{"compound": "H-LaBO3", "space_group": "P21/m", "method": "r²SCAN", "V/N [A^3/atom]": 12.9, "lab value": "volume 12.86 Å³/atom (diffraction)"}
{"compound": "HfTe4", "space_group": "P4/mcc", "method": "r2SCAN+rVV10", "V/N [A^3/atom]": 31.3}
{"compound": "LiAl2Te3I", "space_group": "Pma2", "method": "r2SCAN+rVV10", "V/N [A^3/atom]": 31.7}
{"compound": "TiFeNi6", "space_group": "P4/mmm", "method": "r²SCAN", "V/N [A^3/atom]": 11.1}
{"compound": "Ta2C", "space_group": "Pbcn", "method": "r²SCAN", "V/N [A^3/atom]": 13.8, "lab value": "Ta2C (P-3m1): volume 13.77 Å³/atom (293 K, diffraction)"}
{"compound": "Zr2Mn4P3", "space_group": "Amm2", "method": "r²SCAN", "V/N [A^3/atom]": 14.9}
{"compound": "GeH3Cl", "space_group": "Cmc2_1", "method": "rev-vdW-DF2", "V/N [A^3/atom]": 16.1}
{"compound": "ZrSiTe", "space_group": "P4/nmm", "method": "r2SCAN+rVV10", "V/N [A^3/atom]": 22.4, "lab value": "volume 21.58 Å³/atom (diffraction)"}